{"compound": "Sr4Fe2O7", "space_group": "#64", "method": "r2SCAN", "net spin moment [μB per atom]": 0.0}
{"compound": "Li3VO4", "space_group": "Pnma", "system": "+1.5% uniaxial strain along [001]", "method": "PBEsol", "V/N [Å3/atom]": 11, "lab value": "unstrained Li3VO4 (Pmn21): volume 10.65 Å³/atom (diffraction)"}
{"compound": "CdCu3O4", "space_group": "#156", "method": "PBE", "average DOS within approximately ±0.2 eV of the Fermi level [states/eV per atom]": 0.994, "spin polarisation near the Fermi level [%]": -20.65, "max. atomic spin moment ms [μB]": 0.355}
{"compound": "rhombohedral AlLaO3", "space_group": "R-3c", "system": "on the lattice of AlInO3", "method": "SCAN", "electron effective mass [m₀]": 0.51}